Calculated properties

Calculations on yttrium tritelluride (space group Cmcm) with DFT-r2SCAN yield a sound velocity, longitudinal of 3.12 km s⁻¹, a transverse sound velocity vt of 1.75 km s⁻¹ and a Debye temperature (ΘD) of 169 K. Experiment gives it a Debye temperature of 184 K (in the charge-density-wave state, from the low-temperature heat capacity, on a single crystal).

With r²SCAN+DMFT at 600 K, paramagnetic, we obtain for La4Cu6MnS10 (space group P-1) (geometry optimized with r2SCAN) a computed electronic band gap of 1.80 eV.